Computed values

B19 WIr, ε_[001] = -1.2%, uniaxial
functional: DFT-HSE06
computed band gap: 0.00 eV

NaCl-type YSe, at a pressure of 3 GPa
functional: rSCAN
volume: 23.0 Å³/atom
measured: YSe (Fm-3m) at ambient pressure: volume 23.76 Å³/atom (diffraction)

Co2NiIn3 (space group P4/mmm)
functional: PET-OMat-S (machine-learned potential)
elastic constant C44: 65.85 GPa
Poisson's ratio (Hill average): 0.350
longitudinal speed of sound in a polycrystal: 4.221 km/s
transverse speed of sound in a polycrystal: 2.027 km/s
elastic Debye temperature: 272.7 K

Sb4SSe5 (space group C2/m), (001) plane strained biaxially by -2.4%
functional: MS1
density of states within about 0.2 eV of the Fermi level: 0.181 states/eV per atom

PtPd2Ni6 (space group C2/m), using the PtPd2Cu6 cell parameters
functional: DFT-PBEsol
computed band gap: 0.00 eV

RhCo2Ir2Al5 (space group P4/mmm)
functional: TM
volume: 12.5 Å³/atom

FeRuGa (space group Amm2)
functional: DFT-HSE06
density of states within about 0.4 eV of the Fermi level: 0.299 states/eV per atom
spin polarisation near the Fermi level: -3.57 %
largest spin moment on one atom: 3.326 μB

La6InPb2 (space group P-62m)
functional: r2SCAN+SOC
computed band gap: 0.00 eV